Simulation summary

## LuGa2AlS6 in R3, #146
PET-MAD-S 1.6 (machine-learned potential) results
V/N: 19 Å^3/atom

## TaNb3N4 in P-6m2
DFT (LDA) results
V/N: 10 Å^3/atom

## Mg3ZnO4 in C2/m, +1% biaxial strain in the (001) plane
PET-OMat-S (machine-learned potential) results
V/N: 10 Å^3/atom

## H4MgZnO4 in C2/m, #12
DFT (LDA) results
V/N: 7 Å^3/atom

## lanthanum aluminium oxide in P3m1, #156
SevenNet-0 (machine-learned potential) results
V/N: 14 Å^3/atom
experiment: LaAlO3 (Pm-3m): volume 11.08 Å³/atom (diffraction)

## AgScNb2O7 in I-4m2, #119, at p = 2.5 GPa
DFT (PBEsol) results
V/N: 13 Å^3/atom

## CdGeSe2 in P4mm, #99
r2SCAN+rVV10 results
V/N: 24 Å^3/atom

## Pb3Sn5 in C222
SevenNet-l3i5 (machine-learned potential) results
V/N: 30 Å^3/atom

## SnPb2S3 in I4/mmm, #139, -1.5% [001] uniaxial strain
PET-OMAD-S (machine-learned potential) results
V/N: 25 Å^3/atom

## ScAlP2 in P3m1, #156, at p = 4 GPa
DFT (PBE) results
V/N: 22 Å^3/atom

## In4NP3 in R3m, #160
PET-MAD-S 1.6 (machine-learned potential) results
V/N: 23 Å^3/atom

## Pb2BiVO6 in P4/mmm
DFT (PBEsol) results
remark: not the ground state
V/N: 14 Å^3/atom
experiment: Pb2BiVO6 (Pc): volume 16.36 Å³/atom (diffraction)